Computed values

r2SCAN meta-GGA gives Sc₂Ni₁₂As₇ [P-6] an atomic volume of 13.1 A^3/atom.
r2SCAN meta-GGA gives Nb₃VMn₂ [P4/mmm] an atomic volume of 14.7 A^3/atom.
r2SCAN+rVV10 gives KHg₂AlSe₄ [I222] an atomic volume of 28.6 A^3/atom.
r2SCAN meta-GGA gives Ni₃PtGa₄ [R3] an atomic volume of 13.0 A^3/atom.
r2SCAN+rVV10 predicts that CsSmGeSe₄ [P2₁2₁2₁] has an atomic volume of 31.0 A^3/atom. In experiments on it, the volume is 31.04 Å³/atom (298 K, diffraction).
r2SCAN meta-GGA predicts that Nb₃W₁₃ [Amm2] has an atomic volume of 16.2 A^3/atom.
r2SCAN+rVV10 gives Ba₂IrGa [R3m] an atomic volume of 36.2 A^3/atom.
r2SCAN meta-GGA gives Ca₂Rh₃Al₉ [C2/c] an atomic volume of 16.9 A^3/atom.
r2SCAN+rVV10 predicts that Cs3BaPb2Cl9 [P-3m1] has an atomic volume of 38.0 A^3/atom.
r2SCAN+U gives Ag₂Ni₂TeO₆ [C2/m] an atomic volume of 12.5 A^3/atom.
r2SCAN meta-GGA gives TiCoSi [P-62m] an atomic volume of 12.8 A^3/atom.
r2SCAN meta-GGA predicts that CaCr₂B₆ [Immm] has an atomic volume of 9.3 A^3/atom.
r2SCAN meta-GGA gives Pt₄Sb [Imma] an atomic volume of 16.8 A^3/atom.
r2SCAN meta-GGA gives Li2CrVS4 [C2/m] an atomic volume of 15.8 A^3/atom.
r2SCAN meta-GGA predicts that Y₂Ni₃Si [R-3m] has an atomic volume of 15.4 A^3/atom.
r2SCAN+rVV10 gives Rb₃PmAc₂Se₆ [C2/m] an atomic volume of 34.5 A^3/atom.
r2SCAN+rVV10 predicts that C₂₆H₂₆N₂S₄ [P1] has an atomic volume of 9.9 A^3/atom.
r2SCAN meta-GGA predicts that RhPdZn6 [Fmmm] has an atomic volume of 13.9 A^3/atom.
r2SCAN+rVV10 gives K₂AtF [P4/nmm] an atomic volume of 31.4 A^3/atom.
r2SCAN meta-GGA gives TiTa₂V₂B₆ [Cmmm] an atomic volume of 9.7 A^3/atom.
r2SCAN+rVV10 gives Na₂PuSbSe₄ [P2/m] an atomic volume of 25.9 A^3/atom.
r2SCAN meta-GGA gives La₄GaSi₃ [Pmm2] an atomic volume of 26.5 A^3/atom.
r2SCAN meta-GGA predicts that NiAgZn₂ [P4/mmm] has an atomic volume of 13.6 A^3/atom.
r2SCAN meta-GGA predicts that NpTi₂O₆ [C2/m] has an atomic volume of 12.4 A^3/atom.
r2SCAN meta-GGA predicts that CaMg5Sn6 [Immm] has an atomic volume of 24.2 A^3/atom.
r2SCAN meta-GGA predicts that Na₃As [Fm-3m] has an atomic volume of 22.1 A^3/atom. Experiment gives Na3As (P63/mmc) a volume of 25.17 Å³/atom (diffraction).
r2SCAN meta-GGA predicts that YGa₆Al₅ [Cmmm] has an atomic volume of 17.6 A^3/atom.
r2SCAN meta-GGA predicts that EuYNi₂Ge₄ [Amm2] has an atomic volume of 18.1 A^3/atom.
r2SCAN meta-GGA predicts that Y₅PtCu₂ [I4/mcm] has an atomic volume of 24.0 A^3/atom.
r2SCAN meta-GGA gives Hf₄In₅Ga₂ [P2/m] an atomic volume of 20.6 A^3/atom.
r2SCAN meta-GGA predicts that CePaVO₆ [P-31c] has an atomic volume of 14.2 A^3/atom.
r2SCAN meta-GGA predicts that Mn₄Co₈Ga₃As [R-3m] has an atomic volume of 11.5 A^3/atom.